Calculated properties

Task: estimate the r²SCAN result for Sr7LaFeNb15O48 (space group P1).
Answer: bulk modulus 126 GPa

Task: estimate the r²SCAN result for the (0001) facet of Ti3Nb2Ru2 (space group R-3m, no. 166).
Answer: surface energy 2.57 J/m²

Task: estimate the optB86b-vdW result for NbTe2 (niobium(IV) telluride) (space group Cmc21, no. 36).
Answer: net moment 0.00 μB per atom

Q: What does an optimally tuned hybrid (PBE-based, with a spin-orbit correction) give for Ag2MgSiSe3S (space group Cm, no. 8)?
A: The computed excess of the least direct gap over the band gap, by the optimally tuned hybrid is 0.06 eV.

Q: What does r²SCAN+rVV10 give for Sr6WO6F6 (space group R-3, no. 148)?
A: The bulk modulus is 91 GPa.

Q: What does r²SCAN+rVV10 give for LiAgF4 (space group P21/c)?
A: The energy of formation is -1.91 eV per atom.

Q: What does PBEsol give for Ba2Mg3Bi3 (space group P63/mcm, no. 193)?
A: The energy of formation is -0.47 eV per atom.

Q: What does r²SCAN give for Nb4Pb2C3 (space group P-3m1)?
A: The density is 9.19 g/cm³, the cohesive energy is 6.47 eV/atom and the states at Fermi level is 0.305 per eV per atom.

Task: estimate the r²SCAN result for SrCe2O4 (space group R-3m, no. 166).
Answer: shear modulus 42 GPa and Young's modulus 113 GPa

Q: What does r²SCAN give for Mg5PdCd4Si10P20 (space group I-4)?
A: The bulk modulus is 83 GPa.

Task: estimate the r²SCAN result for the (102) surface of LuTi8O6 (space group P2/m).
Answer: work function 3.46 eV

Q: What does r²SCAN give for KGaTe2 (space group I4/mcm) (temperature: 300)?
A: The lattice thermal conductivity in its best direction at 300 K by the Boltzmann equation in r2SCAN is 3.47 W/(m K), the mean lattice thermal conductivity with one isotope of each element at 300 K by the Boltzmann equation in r2SCAN is 1.77 W/(m K), the share of the heat-carrying phonons' scattering that is by four-phonon collisions at 300 K by the Boltzmann equation in r2SCAN is 16.0 %, the free path beyond which half of the heat is carried at 300 K by the Boltzmann equation in r2SCAN is 13.2 nm, the lattice thermal conductivity along a at 300 K by the Boltzmann equation in r2SCAN is 0.86 W/(m K) and the lattice thermal conductivity along b at 300 K by the Boltzmann equation in r2SCAN is 0.86 W/(m K).

Q: What does r²SCAN+rVV10 give for NaSi2N3 (space group Imm2)?
A: The shear modulus is 110 GPa and the Young's modulus is 278 GPa.

Q: What does r²SCAN give for Hf2Hg (space group I4/mmm, no. 139)?
A: The bulk modulus is 123 GPa.

Q: What does vdW-DF-cx give for ScPo2 (space group P-3m1)?
A: The energy of formation is -0.72 eV per atom.

Q: What does r²SCAN give for L10 iron platinum (space group P4/mmm, no. 123)?
A: The volume is 13.9 Å³ per atom.
As measured, it has a volume of 13.80 Å³/atom (diffraction).